First-principles data

KBaMo2O6 (F-43m, cubic) by PBE+U => formation enthalpy -2.3 eV/atom
LiNi2P2 (I4/mmm) by r2SCAN => calculated density 4.85 g/cm3, energy above the lowest-energy combination of other phases -10 meV/atom, atomisation energy per atom 4.18 eV/atom, total DOS at the Fermi energy 0.48 per eV per atom
Zr2FeH5 (I4cm, tetragonal) by r2SCAN => magnetic moment per atom 0.0 Bohr magnetons per atom
Ti4VSi3 (I4/mcm, tetragonal) by r2SCAN => calculated density 4.63 g/cm3, energy above the lowest-energy combination of other phases 18 meV/atom, atomisation energy per atom 5.46 eV/atom, total DOS at the Fermi energy 0.66 per eV per atom
TlAgSe (F-43m, cubic) by HSE06 => calculated lowest direct bandgap 0.57 eV
Fe2NbVO6 (R3, rhombohedral) by r2SCAN => energy gain of the FM state over the most stable alternative spin configuration -121 meV per magnetic atom
IrZn3 (P63/mmc) by r2SCAN => modulus of rigidity 48 GPa, Young's modulus of elasticity 130 GPa
V4O7 (P-1, triclinic) by r2SCAN+U => calculated lowest direct bandgap 0.41 eV [measured: band gap = 0.15 eV]
Sr2LuTa3O11 (R-3c, rhombohedral) by HSE06 => average volume per atom 13 Å³ per atom
K2BiO2Cl (P2/c, monoclinic) by HSE06+D3 => formation enthalpy -1.6 eV/atom
ilmenite CoMnO3 by r2SCAN => calculated density 5.68 g/cm3, energy above the lowest-energy combination of other phases -7 meV/atom, atomisation energy per atom 5.03 eV/atom
Zr4Sb2H (I4/mmm, tetragonal) by r2SCAN => K0 118 GPa
β-Cu2P2O7 by r2SCAN => reduction limit V_red (vs. Li) 3.41 V, Q_red (first step, Li uptake) 178 mAh/g
Ca3Mn2O7 (I4/mmm) by PBEsol+DMFT at 600 K, paramagnetic => largest DMFT instantaneous local moment m_inst along the spin quantisation axis 3.09 μ_B, max. long-lived local moment mz (DMFT, PM phase) 2.9 μ_B, DMFT band gap in the paramagnetic phase 1.8 eV [measured: Ca3Mn2O7 (Cmc21): band gap = 1.29 eV (polycrystal, 295 K, diffuse reflectance)]
Sc2AsSe (P4/mmm, tetragonal) by r2SCAN => magnetic moment per atom 0.0 Bohr magnetons per atom
K2PdBr6 (Fm-3m), gap: HSE06, wavelength: 589, thickness: 500 by r2SCAN+rVV10 with independent particles and HSE06's gap, at long wavelengths => long-wavelength refractive index (IPA) 2.37, IPA birefringence Δn(0) in the static limit 0.000
EuTi2As2 (I4/mmm, tetragonal) by PBE => calculated density 6.40 g/cm3, energy above the lowest-energy combination of other phases 102 meV/atom, atomisation energy per atom 4.62 eV/atom, total DOS at the Fermi energy 0.99 per eV per atom
ScCoGa5 (P4/mmm) by r2SCAN => magnetic moment per atom 0.0 Bohr magnetons per atom
ZrV2N2 (R-3m, rhombohedral) by PBE => K0 228 GPa
LaY2Ge6 (P4_2/nmc, tetragonal) by r2SCAN => calculated Eg 0.0 eV
monoclinic FeNbO4 (P2/c, monoclinic) by r2SCAN => calculated density 5.40 g/cm3, atomisation energy per atom 6.13 eV/atom
CaCu2S2 (P-3m1, trigonal) by DD-r2SCANH with spin-orbit coupling => calculated Eg 2.6 eV
Na2CoFe2O5 (Cc) by r2SCAN => average volume per atom 13 Å³ per atom
half-Heusler LiCdP by r2SCAN => calculated density 4.42 g/cm3, atomisation energy per atom 2.58 eV/atom
Pd2Ga (Pnma, orthorhombic) by PBE => average volume per atom 15 Å³ per atom [measured: volume = 14.43 Å³/atom (295 K, diffraction)]
Rb2AuBi (Cmcm, orthorhombic) by HSE06 => magnetic moment per atom 0.0 Bohr magnetons per atom
NdCu2Sn2 (P4/nmm, tetragonal) by r2SCAN => calculated density 8.10 g/cm3, energy above the lowest-energy combination of other phases -17 meV/atom, total DOS at the Fermi energy 0.35 per eV per atom
GdB9 (Pm-3m, cubic) by r2SCAN => calculated density 4.62 g/cm3, energy above the lowest-energy combination of other phases 1748 meV/atom, atomisation energy per atom 4.57 eV/atom, total DOS at the Fermi energy 0.31 per eV per atom
Li2RhGe (F-43m, cubic) by PBE => calculated density 5.93 g/cm3, atomisation energy per atom 3.67 eV/atom, total DOS at the Fermi energy 0.43 per eV per atom
ZrTiSe4S2 (Pm) by vdW-DF-cx => calculated Eg 0.1 eV
NaFeZr2F11 (C2/m) by PBE => average volume per atom 15 Å³ per atom [measured: volume = 14.17 Å³/atom (293 K, diffraction)]
MgCu2-type LaAl2 by r2SCAN => modulus of rigidity 48.4 GPa, Young's modulus of elasticity 118 GPa